PET-OMat-S (machine-learned potential) run on Zr5CAs4 (R-3m, #166), pressure: 6 GPa finished: V/N = 18.1 Å3/atom
RPBE run on GaCrP (P-62m, #189), ε = +1.6% along [1-100], all other strain components zero finished: magnetization M = 0.25 μ_B/atom
DFT-HSE06 run on FeGaO2I2, 2D sheet finished: largest on-site spin moment = 4.029 Bohr magnetons
DFT-PBE run on Ta2VNbO10 (Amm2), at 5 GPa finished: longest Ta–neighbour distance in the first coordination sphere = 2.018 Å, volume change = -5.943 %
r2SCAN+rVV10 run on ScIn2AlO6 (P-6m2, #187) finished: ΔE_f = -2.70 eV atom⁻¹
DFT-PBE run on BiP4TaO10 (Pc, #7) finished: density ρ = 4.510 g/cm3, nearest-neighbor distance averaged over all atoms = 1.684 Å, a = 7.818 Å, unit-cell edge length b = 10.25 Å, lattice constant c = 6.768 Å, interaxial angle β in the conventional cell = 113.8 degrees
PBE0 run on YSc2GaN4 (I4/mmm, #139) finished: calculated lowest direct bandgap = 2.232 eV
DFT-PBEsol run on chalcopyrite zinc silicon phosphide (remark: doubtful) finished: ε_s = 12.5; vs measured: static permittivity = 11.2
LAK run on TaNb2 (Fmmm, #69), -1.6% (001) biaxial strain finished: density of states within about 0.2 eV of the Fermi energy = 1.310 states/eV per atom, average v_F = 4.986 10⁵ m/s
HSE06@PBE run on SiGeN2O (P21) finished: calculated energy band gap = 5.38 eV
PET-OMAD-S (machine-learned potential) run on CdSnS3, 2D sheet, +1.5% equibiaxial in-plane strain finished: E_strained − E_unstrained = 2.924 meV per atom, mean normal membrane stress (tension positive) = 1.206 N/m
MACE-MPA-0 (machine-learned potential) run on Mg2SnSiO6 (R3, #146) finished: bulk modulus B = 155 GPa
DFT-PBEsol run on CaF2-type PtGa2 finished: V/N = 17.3 Å3/atom; vs measured: volume = 17.21 Å³/atom (diffraction)
DFT-PBEsol run on hafnium disulphide, 2D sheet finished: directional harmonic mean hole mass ⟨1/m_h*⟩⁻¹ = 0.246 m_0
DFT-PBEsol run on ordered Ge0.5Si0.5O2 (Cmmm, #65), [100] axis strained uniaxially by -1.6% (remark: without LO-TO splitting) finished: highest-frequency Γ mode without LO–TO splitting = 890 1/cm
DFT (LDA) run on MgSn2O3, 2D sheet, uniaxial ε = +1% along the shortest lattice translation finished: E_strained − E_unstrained = 0.776 meV per atom, uniaxial membrane stress (negative in compression) = 0.842 N/m
DFT-PBE run on shandite-type Co3Sn2S2, FM state finished: ΔE_f = -0.34 eV atom⁻¹
DFT (LDA) run on HfSSe (P3m1, #156), +2% (0001) biaxial strain finished: calculated lowest direct bandgap = 1.383 eV
PET-OMat-S (machine-learned potential) run on MgZnSeTe (R3m, #160) finished: elastic stiffness coefficient c44 = 14.73 GPa, ν_VRH = 0.311, polycrystalline longitudinal sound velocity = 3.938 km/s, speed of sound (shear waves, polycrystal) = 2.061 km/s, Debye temperature from elastic constants = 224.9 K
GW (G₀W₀@PBE) run on cubic LaAlO3 (Pm-3m), -2.4% biaxial strain in the (111) plane finished: calculated energy band gap = 4.86 eV; vs measured: unstrained LaAlO3 (amorphous): band gap = 5.6 eV
HSE06@PBE run on W3MoS4Se4 (Pmm2, #25), pressure: 1 GPa finished: calculated lowest direct bandgap = 1.344 eV
LAK run on ordered HfSi0.75Ge0.25 (P2/m, #10), pressure: 10 GPa finished: density of states within about 0.2 eV of the Fermi energy = 0.355 states/eV per atom
DFT (LDA) run on ZrSn4S8Se2 (P3m1) finished: calculated lowest direct bandgap = 0.910 eV
DFT-PBE run on Ta2GeSn (P3m1) finished: V/N = 22.1 Å3/atom